Computed values

Compound & Space group & Case & Method & Remark & Result & lab value \\
\hline
mercuric chloride & R-3m & - & r2SCAN+rVV10 & - & density 5.92 g/cm^3; formation energy ΔEcp relative to the most competing phases 26 meV/atom; crystal binding energy relative to isolated atoms 1.94 eV per atom & HgCl2 (Pnma): density = 5.44 g/cm³, cohesive energy = 529 kJ/mol (298 K) \\
SnMoO3F2 & P1 & - & r2SCAN meta-GGA & - & atomic volume 15.8 Å^3/atom & - \\
CaPd2Be2 & I4/mmm & - & r2SCAN meta-GGA & - & density 5.70 g/cm^3; formation energy ΔEcp relative to the most competing phases 114 meV/atom; crystal binding energy relative to isolated atoms 4.02 eV per atom; electronic DOS g(EF) 0.29 per eV per atom & - \\
SrAl2O4 & P21 & - & r2SCAN, averaged at 300 K & - & average hole effective mass 6.95 mₑ & - \\
ilmenite-type manganese metastannate & R-3 & - & r2SCAN+U & - & atomic volume 12.1 Å^3/atom & volume = 12.02 Å³/atom (diffraction) \\
Sr2ScAsO6 & I4/m & - & GGA-PBEsol & - & enthalpy of formation -2.74 eV per atom & - \\
Hf4MoPd & P4/mmm & - & GGA-PBE & - & enthalpy of formation -0.22 eV per atom & - \\
Ba(BH4)Br & R3m & - & HSE06 hybrid DFT & - & calculated VBM–CBM gap 6.35 eV & - \\
K2MnSbCl & P4/nmm & - & r2SCAN+rVV10, averaged at 300 K & - & average hole effective mass 0.58 mₑ & - \\
Nd3NbO7 & C2221 & - & r2SCAN meta-GGA & 4f levels left out & calculated VBM–CBM gap 3.36 eV & - \\
Li2NiZnGa2 & P-3m1 & - & r2SCAN meta-GGA & - & density 6.01 g/cm^3; formation energy ΔEcp relative to the most competing phases 66 meV/atom; crystal binding energy relative to isolated atoms 2.79 eV per atom; electronic DOS g(EF) 0.26 per eV per atom & - \\
InGaPS & P-3m1 & - & r2SCAN+rVV10, averaged at 300 K & - & average hole effective mass 0.41 mₑ & - \\
NaMgGa4 & P-6m2 & - & PBEsol, quasi-harmonic to first order & - & PBEsol coefficient of linear thermal expansion (CLTE) at room temperature, averaged over the three axes 28.5 ppm/K; average Grüneisen parameter at room temperature (PBEsol) 1.80; PBEsol temperature derivative of pressure at constant volume at room temperature 3.77 MPa/K & - \\
MgPd2Sn & Fm-3m & - & GGA-PBEsol & - & enthalpy of formation -0.69 eV per atom & - \\
CaIn6Sn & Immm & - & r2SCAN meta-GGA & - & density 6.66 g/cm^3; crystal binding energy relative to isolated atoms 2.64 eV per atom; electronic DOS g(EF) 0.448 per eV per atom & - \\
Ti3ZnB4 & Pmmm & - & r2SCAN meta-GGA & - & calculated VBM–CBM gap 0.00 eV & - \\
TaHg2In3Se2 & P-6m2 & - & r2SCAN+rVV10 & - & enthalpy of formation -0.36 eV per atom & - \\
Ir3CuZn2Al2 & P4/mmm & element: Cu & PET-OMAD, harmonic, on a structure that the potential relaxed and DFT didn't & - & wavenumber of the lowest-lying q = 0 optical phonon computed with an ML potential (negative for an unstable mode) 72 cm-1; highest Γ-point phonon frequency without LO-TO splitting (machine-learning potential) 402 cm-1; lowest vibrational wavenumber among modes that double the unit cell (machine-learned force field, negative when imaginary) 38 cm-1; frequency of the most unstable phonon mode with a machine-learned interatomic potential (negative, or 0 if all modes are stable) 0 cm-1; highest phonon frequency from a machine-learned interatomic potential 402 cm-1; average phonon frequency from a machine-learning interatomic potential 190 cm-1 & - \\
SrBeAsH & P3m1 & - & r2SCAN meta-GGA & - & atomic volume 16.3 Å^3/atom & - \\
titanyl sulfate & P4/n & - & r2SCAN+D4 & - & net magnetization 0.00 μB per atom & - \\
Na3LiBe2F8 & P2_1/c & - & r2SCAN meta-GGA & - & density 2.77 g/cm^3; formation energy ΔEcp relative to the most competing phases 6 meV/atom; crystal binding energy relative to isolated atoms 4.66 eV per atom & - \\
yttrium oxide & Pbcn & - & r2SCAN meta-GGA & - & B0 157 GPa & Y2O3 (Ia-3): bulk modulus = 143 GPa \\
LiBa2TcO6 & Fm-3m & - & vdW-DF-cx & - & calculated VBM–CBM gap 1.16 eV & - \\
Li3YBi2 & P-3m1 & - & r2SCAN meta-GGA & - & enthalpy of formation -0.81 eV per atom & - \\